Simulation summary

Zn2CdMgO4 (Pmn21, orthorhombic) by DFT-r2SCAN -> net moment 0.00 μB/atom
La6WO12 (R-3), temperature: 300 by Boltzmann equation in the hybrid HSE06 -> mean lattice thermal conductivity at 300 K by the Boltzmann equation in HSE06 3.15 W/(m K), lattice thermal conductivity in its worst direction at 300 K by the Boltzmann equation in HSE06 2.84 W/(m K), ratio of the best direction's lattice thermal conductivity to the worst's at 300 K by the Boltzmann equation in HSE06 1.32, mean width of the phonons, as a share of their frequency, at 300 K by the Boltzmann equation in HSE06 3.00 %, share of the lattice thermal conductivity that is tunnelling between modes at 300 K by the Boltzmann equation in HSE06 13.93 %
XeF2N2O4 (P-1, triclinic) by optB86b-vdW -> density 3.00 g/cm³, energy above competing phases 88 meV/atom
CaAl2O4 (Cmcm) by DFT-r2SCAN -> electronic permittivity by r2SCAN 3.35
MgCaSrP2 (Cmc21, orthorhombic) by r2SCAN+rVV10 -> lattice thermal conductivity along a at 300 K by the Boltzmann equation in r2SCAN 4.44 W/(m K), lattice thermal conductivity along b at 300 K by the Boltzmann equation in r2SCAN 2.59 W/(m K), lattice thermal conductivity along c at 300 K by the Boltzmann equation in r2SCAN 3.32 W/(m K), free path beyond which half of the heat is carried at 300 K by the Boltzmann equation in r2SCAN 36.5 nm, mean lattice thermal conductivity with one isotope of each element at 300 K by the Boltzmann equation in r2SCAN 3.49 W/(m K), share of the heat-carrying phonons' scattering that is by four-phonon collisions at 300 K by the Boltzmann equation in r2SCAN 5.1 %
Co4GeB (Pnma) by r2SCAN+DMFT at 600 K with a fixed double counting, paramagnetic, with an assumed rate for phonons -> resistivity at 600 K by DMFT 86 μΩ cm
Al4Mo (Cm, monoclinic) by DFT-PBEsol -> shear modulus 78 GPa, Young's modulus 192 GPa
Ca2CdP2 (Cmc21) by DD-r2SCANH with spin-orbit coupling -> calculated band gap 2.24 eV; vs experiment: optical gap = 1.98 eV (at an unstated temperature, by optical measurements)
hexavanadium tridecaoxide (V6O13) (C2/m, monoclinic) by DFT-r2SCAN -> mean ε2 of the transitions between bands from 800 to 2500 nm 6.7, mean absorption of a small sphere in water from 700 to 1350 nm 7.3 μm² per μm³, mean absorption of a small sphere in water from 400 to 700 nm 8.9 μm² per μm³
orthorhombic GeS (Pnma) by HSE06, on the structure from r2SCAN+D4, of the electrons alone, at long wavelengths -> birefringence in HSE06 0.125, refractive index in HSE06 3.145; vs experiment: refractive index = 3.48 (at 589 nm)
Zn5Ag (P-62m, hexagonal), wavelength: 1064, thickness: 10 by PBEsol, for the best-conducting or the mean polarisation -> energy of the lowest plasmon for the best-conducting or the mean polarisation 11.54 eV
tetragonal lithium manganese(III) oxide (I41/amd, tetragonal) by DFT-r2SCAN -> energy of formation -2.19 eV/atom; vs experiment: formation enthalpy = -2.167 eV per atom